Computed values

Calculations on ordered Sc0.75In0.25N (Pm-3m) with DFT-PBE (remark: doubtful) yield an average high-frequency dielectric constant of 11.66 and a long-wavelength index of refraction (isotropic average) of 3.415.

With PET-MAD-S 1.6 (machine-learned potential), we obtain for wurtzite gallium nitride a cell volume per atom of 11 Å³ per atom. In experiments on it, the volume is 11.52 Å³/atom (diffraction).

With SevenNet-l3i5 (machine-learned potential), we obtain for SiGe (Pmma) (at 1.5 GPa) a cell volume per atom of 22 Å³ per atom.

With DFT (LDA), we obtain for MoSnS4 (P-6m2) (remark: doubtful: the cell is unstable against strain in DFT) a bulk modulus B0 of 60 GPa.

With DFT-PBEsol, we obtain for Sr2HfTiO6 (Pmm2) ([001]–[010] shear strain: +3.6%) a mean nearest-neighbour distance of 2.086 Å, a minimum distance from Sr to its nearest neighbors of 2.659 Å and a maximum distance from Sr to its first-shell neighbors of 3.208 Å.

With DFT-PBEsol, we obtain for KBr (potassium bromide) (Pm-3m) (external pressure of 8 GPa) an average high-frequency dielectric constant of 3.382, a long-wavelength index of refraction (isotropic average) of 1.839 and a birefringence (ne − no) of 0.000. Experimentally, KBr (Fm-3m) at ambient pressure has a refractive index of 1.54 (infrared window material). Experimentally, KBr (rock-salt, Fm-3m) at ambient pressure has an electronic permittivity of 2.33 (square of optical refractive index).

Calculations on ordered InP0.5As0.5 (P3m1) with HSE03 yield a calculated minimum direct energy gap of 0.477 eV.

Calculations on WGeSi (Cm) (uniaxially strained by +2.4% along [100], zero transverse strain) with DFT-PBE yield an average DOS within approximately ±0.2 eV of the Fermi level of 0.177 states/eV per atom.

With rev-vdW-DF2, we obtain for fluorite-type cobalt disilicide ((001)-plane biaxial strain: +0.8%) a wavenumber of the lowest-lying optical phonon at the Brillouin zone centre (negative if imaginary) of 318.3 cm-1.

Calculations on tetragonal Ruddlesden-Popper Sr3Hf2O7 (under uniaxial strain of -2% in the [110] direction) with DFT-PBEsol yield a cell volume per atom of 14 Å³ per atom.

With MACE-MPA-0 (machine-learned potential), we obtain for WCrB8 (C2/m) a heat of formation of -0.2 eV atom⁻¹.

With DFT-PBE, we obtain for CSi5 (P3m1) a cell volume per atom of 17 Å³ per atom.

With PET-OMat-S (machine-learned potential), we obtain for ordered Sb2S1.5Te1.5 (C2/m) (remark: doubtful: it includes the strain energy of another functional's geometry) a heat of formation of -0.1 eV atom⁻¹.

With HSE06@PBE, we obtain for GeHf2N4 (P21/m) a calculated electronic band gap of 2.8 eV.

Calculations on CsAgFCl (P4/mmm) with HSE06@PBE yield a calculated minimum direct energy gap of 2.799 eV.

Calculations on FePd3 (Pmmm) (in the unit cell of FeCo3) with DFT-PBEsol yield a magnetic moment per atom of 0.8 μ_B/atom. In the lab, unstrained FePd3 (Cu3Au type, Pm-3m) shows a saturation moment per atom of 1 μB (approximate value).

With PET-MAD-S 1.6 (machine-learned potential), we obtain for HfSn2N4 (Pm) a heat of formation of -0.4 eV atom⁻¹.

Calculations on CaMgMn2Bi4 (Pmm2) with DFT-PBEsol (remark: doubtful) yield an average DOS within approximately ±0.2 eV of the Fermi level of 0.469 states/eV per atom.

With rev-vdW-DF2, we obtain for cubic perovskite BaMoO3 ((110)-plane biaxial strain: +2%) an E_strained − E_unstrained of 9.892 meV per atom and an average in-plane stress (tensile positive) of 6.156 GPa.

Calculations on Ag2GaAlO4 (C2/m) (at 10 GPa) with PBE+D3(BJ) yield a calculated electronic band gap of 0.6 eV.

Calculations on ordered Zr0.5Ti0.5O2 (Pmma) ((001)-plane biaxial strain: -1.5%) with DFT-PBE yield a cell volume per atom of 13 Å³ per atom.

Calculations on LuBiAl2O6 (P4/mmm) with MACE-MPA-0 (machine-learned potential) yield a cell volume per atom of 10 Å³ per atom.

With DFT (LDA), we obtain for TaNbW2Se8 (Cmmm) a cell volume per atom of 22 Å³ per atom.

Calculations on 3R-CuRhO2 (under uniaxial strain of +0.8% in the [1-100] direction) with DFT-PBEsol (remark: doubtful) yield an electron band mass of 0.53 m0.

With DFT (LDA), we obtain for CuGaO2 (copper gallium oxide) (R3m) ((10-10)-plane biaxial strain: +2.4%) an average DOS within approximately ±0.2 eV of the Fermi level of 0.338 states/eV per atom, an average Fermi velocity of 1.709 10⁵ m/s, an E_strained − E_unstrained of 4.894 meV per atom and an average in-plane stress (tensile positive) of 3.167 GPa.

With PET-OMAD-S (machine-learned potential), we obtain for NbTa5C6 (P-3m1) a wavenumber of the lowest-lying optical phonon at the Brillouin zone centre (negative if imaginary) of 68.38 cm-1.

With r2SCAN+D3(BJ), we obtain for a sheet of InS (+1.5% uniaxial strain along a shortest lattice vector) an EA of 4.3 eV.

Calculations on KCuCrN2 (P-4m2) with DFT-PBE (remark: doubtful) yield an average DOS within approximately ±0.2 eV of the Fermi level of 0.332 states/eV per atom and a degree of spin polarisation around EF of 88.93 %.

With PET-OMat-S (machine-learned potential), we obtain for Pt2PdNiSi4 (Pm) a heat of formation of -0.6 eV atom⁻¹.

Calculations on Sn3N4 (tin nitride) (I-43d) with DFT-PBEsol yield a bulk modulus B0 of 76 GPa. In the lab, Sn3N4 (Fd-3m) shows a bulk modulus of 158 GPa (powder, high-pressure X-ray diffraction in argon).

With DFT-PBE, we obtain for Na3AsS4 (sodium thioarsenate) (P-421c) a heat of formation of -0.8 eV atom⁻¹.

Calculations on Rb2KAlF6 (Fm-3m) with PBEsol+D3 yield a heat of formation of -3.4 eV atom⁻¹.